Simulation summary

formula  space group  case  experimental value  theory  result
Nb2TcRhAs2  Pmn2_1, #31  -  -  r2SCAN  volume 16 A^3/atom
OsSi(110) slab  Pm-3m, #221  -  -  r2SCAN  workfunction 5.1 eV
alpha-NaAlO2  -  -  -  DD-r2SCANH  offset of the lowest direct gap above the band gap computed with DD-r²SCANH 0.00 eV
Pd8AuBi(121) slab  P4/m, #83  -  -  RPBE  oxygen adsorption energy calculated with the RPBE functional 1.43 eV; OH adsorption energy (RPBE) 0.86 eV; O adsorption energy minus OH adsorption energy (RPBE) 0.57 eV
Cs2Ta3SnSb4  R-3m, #166  -  -  r2SCAN+rVV10  net magnetization 0.0 μB/atom
SrThRu4(0001) slab  P-3m1, #164  alternative termination  -  PBE  surface energy γ 0.8 J/m2
GaAlSeS2  R-3m, #166  -  -  G0W0 from r2SCAN  calculated QP gap at the G0W0 level 2.98 eV
Er3Cu4Sn4  Immm, #71  -  -  r2SCAN  density ρ 9.25 g/cm3; E_hull (compound itself excluded from the hull) 16 meV/atom; D(E_F) 0.21 per eV per atom
Pt2Be(105) slab  I4/mmm, #139  -  -  PBE  surface energy γ 1.8 J/m2
La2Tl(103) slab  I4/mmm, #139  -  -  PBE  surface energy γ 0.7 J/m2
3R-WSe2  R3m, #160  -  WSe2 (P63/mmc): volume 20.15 Å³/atom (diffraction)  optB86b-vdW  volume 21 A^3/atom
BeTe  F-43m  (110) surface  -  r2SCAN+rVV10  E_vac − E_VBM 5.5 eV
Li3(SO4)Cl  P4/nmm, #129  element: Li, temperature: 600, vacancies: 2  -  PET-MAD, by classical dynamics  log₁₀ D*(Li) (value or upper bound, 600 K, 2% Li vacancies, uMLIP MD) -5.81 cm²/s; log₁₀ σ_Li (ionic, 600 K, 2% of Li sites vacant, universal-potential MD, value or upper limit) -0.68 S/cm; Arrhenius barrier E_act for Li diffusion at a vacancy fraction of 2% on Li sites, by MD with a universal ML force field 0.46 eV
ZrP2O7  Pnnm, #58  -  -  G0W0 from r2SCAN  minimum over k of E_c(k) − E_v(k) in r2SCAN-based G0W0 7.64 eV; energy difference between the lowest direct and fundamental quasiparticle gaps (G₀W₀, r²SCAN starting point) 0.00 eV
full-Heusler Fe2TiSi  -  -  -  PBEsol  formation energy from the elements -0.8 eV atom⁻¹
NaNO2  Imm2  (110) surface  -  r2SCAN+rVV10  surface energy γ 0.2 J/m2